Calculated properties

With GLLB-SC, we obtain for Cd2SeTe (Pmn2_1, No. 31) a theoretical lowest direct band-gap energy E_dir of 0.978 eV.
With DFT-LDA, we obtain for the (010) surface of KYAl8 (C2/m, No. 12) (thickness t = 4.3 Å) an E_surf of 0.98 J m⁻².
With r2SCAN+rVV10, we obtain for BeNi (Pm-3m, No. 221) a volume per atom of 8.6 Å^3/atom.
Calculations on an isolated sheet of InS (P6_3/mmc, No. 194) (3-layer slab) with PBE+D3(BJ) yield a cleaving energy of 0.30 J m⁻².
Calculations on the point defect In(Zn) in ZnSiPAs (R3m, No. 160) (site fraction 1/7) with PET-OMat-S (machine-learned potential) (remark: doubtful: it includes the strain energy of another functional's geometry) yield a ΔE_sub of 0.39 eV.
With r²SCAN, we obtain for In2Ga2SSe3 (Cm, No. 8) a CBM effective mass of 0.14 m_0.
Calculations on the (010) surface of PdCdO3 (Cc) (21.3 Å film) with HSE yield a valence band maximum below the vacuum level of 7.03 eV.
Calculations on MgZnSi2O6 (R3, No. 146) with PBE+D3(BJ) (remark: doubtful: it includes the strain energy of another functional's geometry) yield an E_f of -2.51 eV per atom.
With GGA-PBEsol, we obtain for the (110) surface of WGeSi (I4mm, No. 107) (thickness t = 6.9 Å) a WF of 4.43 eV.
With PET-MAD-S 1.6 (machine-learned potential), we obtain for KNaGeF6 (F-43m, No. 216) an E_f of -2.97 eV per atom.
Calculations on the neutral point defect V(O) (next to 6 Mg) in MgZnO2 (R-3m, No. 166) (32 atoms/cell) with GGA-PBE yield a mean radial displacement of the defect's first coordination shell (positive outward) of 0.021 angstrom and a largest displacement of a host atom of 0.022 angstrom.
Calculations on the (110) surface of Heusler MnCo2Sb (thickness t = 4.2 Å) with GGA-PBEsol yield a magnetic moment of 1.22 μ_B/atom.
Calculations on the point defect Co(Pt) in L12 YPt3 (site fraction 1/24) with GGA-PBEsol yield an a-axis lattice constant of 4.053 angstrom, a doped-site bond distance d_avg, averaged over the 12 nearest neighbours of 2.834 angstrom and a change in average atomic volume of -0.705 %.
With HSE06@PBE, we obtain for an isolated sheet of In2Ga2S3Te (Cm, No. 8) (1L nanosheet) a valence band maximum below the vacuum level of 5.85 eV.
With r²SCAN, we obtain for the neutral point defect V(Ni) in Li2NiIn (F-43m, No. 216) (32-atom supercell, referenced to the pure elements) (remark: doubtful: it includes the strain energy of another functional's geometry) a ΔE_f of 0.46 eV.
With PBE+D3(BJ), we obtain for B2 LaHg (remark: doubtful) an electronic density of states near the Fermi level (within about 0.4 eV) of 1.156 states/eV per atom.
Calculations on an isolated sheet of Sn2S2SeTe (Cm, No. 8) (1L nanosheet) with r2SCAN+D3(BJ) (remark: doubtful: it includes the strain energy of another functional's geometry) yield an E_f of -0.29 eV per atom.
With GGA-PBEsol, we obtain for the point defect Cd(In) (site 2 of 3) in ScIn3O6 (R3, No. 146) (Cd doping level: 16.7%) an a-axis lattice constant of 5.480 angstrom, a unit cell dimension c of 14.57 angstrom, a doped-site bond distance d_avg, averaged over the 6 nearest neighbours of 2.278 angstrom and a change in average atomic volume of 1.076 %.
With PBE0@PBE, we obtain for the (010) surface of Ga2AlSb3 (Imm2, No. 44) (thickness t = 19.5 Å) an EA of 3.51 eV.
In experiments on Ge2SSe (alloy, Pnma), the ionisation energy is 5.6 eV (XPS). With LAK, we obtain for a sheet of Ge2SSe (Pmc21) (2 layers) (remark: doubtful) a valence band maximum below the vacuum level of 4.85 eV.
Calculations on the (001) surface of reidite (ZrSiO4) (thickness t = 5.3 Å) with GGA-PBE yield an E_surf of 0.82 J m⁻².
Calculations on a (111)-oriented film of Cd (about 13 Å thick, with antimony in place of the outermost cadmium) with PW91 yield a theoretical electronic band gap of 0.00 eV.
With PET-OMAD-S (machine-learned potential), we obtain for TiPtSi2 (Pmn2_1, No. 31) an E_f of -0.65 eV per atom.
Calculations on Sc3Al2N5 (C2/m, No. 12) with GGA-PBE yield a directionally averaged hole effective mass (harmonic mean) of 0.427 m_0.
With HSE06+D3(BJ), we obtain for the (100) surface of SnGeSiN4 (P2_1/m, No. 11) (thickness t = 14.2 Å) (remark: doubtful: the gap is so narrow that the bands may be crossed or inverted) a theoretical lowest direct band-gap energy E_dir of 0.059 eV.
Calculations on the (100) surface of HfO2 (P4_2/nmc, No. 137) (thickness t = 3.5 Å) with r²SCAN yield an E_surf of 1.12 J m⁻².
With vdW-DF-cx, we obtain for the (11-20) surface of Al4C2Si (R-3m, No. 166) (thickness t = 7.1 Å) (remark: doubtful: it includes the strain energy of another functional's geometry) an E_surf of 1.49 J m⁻².
Calculations on B substituting for C in Fe3C (Pnma) (25% B) with GGA-PBEsol yield an electronic density of states near the Fermi level (within about 0.4 eV) of 0.973 states/eV per atom, an electron spin polarization in an energy window around E_F of -3.88 %, a net spin magnetisation per cell of 20.28 μB and a highest spin moment of any atom of 1.880 μB.
With HSE06@PBE, we obtain for the (0001) surface of β-Ge3N4 (thickness t = 4.7 Å) a valence band maximum below the vacuum level of 6.93 eV.
With GGA-PBE, we obtain for a (010)-oriented film of Fe2Co (~8 Å thick ({110} of the parent cubic lattice), outermost Fe replaced by Al) a WF of 4.48 eV.
Calculations on the (100) surface of CoNiSi4 (C2/m, No. 12) (thickness t = 12.3 Å) with GGA-PBEsol yield an electronic density of states near the Fermi level (within about 0.2 eV) of 0.261 states/eV per atom.
Calculations on TaWMo2 (P2/m, No. 10) with PET-OMat-S (machine-learned potential) yield a Voigt–Reuss–Hill shear modulus of 98.12 GPa, a Hill-averaged Young's modulus of 260.1 GPa and an isotropic Poisson ratio (VRH) of 0.326.